First-principles data

Al3BP2As2 (Pmm2) by r²SCAN => cell length a 3.745 Å, unit cell dimension b 3.764 Å, c lattice constant 10.97 Å
pyrite-type ZnO2, Fe on the Zn site, 12.5% Fe substitution by r²SCAN => cell length a 4.875 Å, average distance from the dopant site to its 6 nearest neighbors 2.077 Å, relative change in mean atomic volume 0.137 %
Ni3 Si8 Ti1 (C2/m), As on the Si site (site 2 of 4), site fraction 1/24 by r²SCAN => cell length a 6.470 Å, unit cell dimension b 3.737 Å, c lattice constant 14.07 Å, average distance from the dopant site to its 10 nearest neighbors 2.628 Å, relative change in mean atomic volume 1.460 %
Ba2 Cu1 N1 Pd1 (P4/mmm), As on the N site, site fraction 1/6 by r²SCAN => cell length a 5.761 Å, c lattice constant 3.785 Å, average distance from the dopant site to its 2 nearest neighbors 2.229 Å, relative change in mean atomic volume 6.674 %
Fe1 H1 O2 (P1), Co on the Fe site (site 2 of 2), site fraction 1/16 by r²SCAN+rVV10 => cell length a 3.081 Å, unit cell dimension b 3.800 Å, c lattice constant 6.390 Å, average distance from the dopant site to its 6 nearest neighbors 2.016 Å, relative change in mean atomic volume -0.249 %
anti-ReO3 Cu3N, Hf on the Cu site, site fraction 1/24 by r²SCAN => cell length a 3.778 Å, average distance from the dopant site to its 2 nearest neighbors 2.062 Å, relative change in mean atomic volume -1.190 %
L12 TaRh3 by r²SCAN => cell length a 3.864 Å; vs lab value: a = 3.86 Å
Nb2CrFe3 (P63/mmc) by GGA-PBEsol => cell length a 4.793 Å, c lattice constant 7.624 Å, mass density 8.873 g/cm^3, mean NN distance 2.474 Å, minimum atomic pair distance r_min 2.331 Å